Compound; Symmetry; System; Functional; Calculated bandgap [eV]; expt.
β-potassium tetrahydroborate; -; -; an optimally tuned hybrid; 10.0; -
HfAg₂Cl₆; P-31c; -; DFT-HSE06; 3.9; -
gallium(II) selenide; C2/m; -; DD-r²SCANH with spin-orbit coupling; 2.9; GaSe (phase not stated): band gap 2.05 eV (298 K)
Ti₂N₂ICl; P2₁/m; -; DFT-HSE06; 0.3; -
InSr₃O; Pm-3m; no spin; DFT-r2SCAN; 0.0; -
Si₃O₇H₂; C2; start: r²SCAN; GW (G0W0 from r²SCAN); 9.7; -
CaSnO3; R-3; -; r²SCANh; 4.7; band gap 4.4 eV (powder, optical absorption)
OsLiO₄; C2/m; -; DFT-HSE06; 2.1; -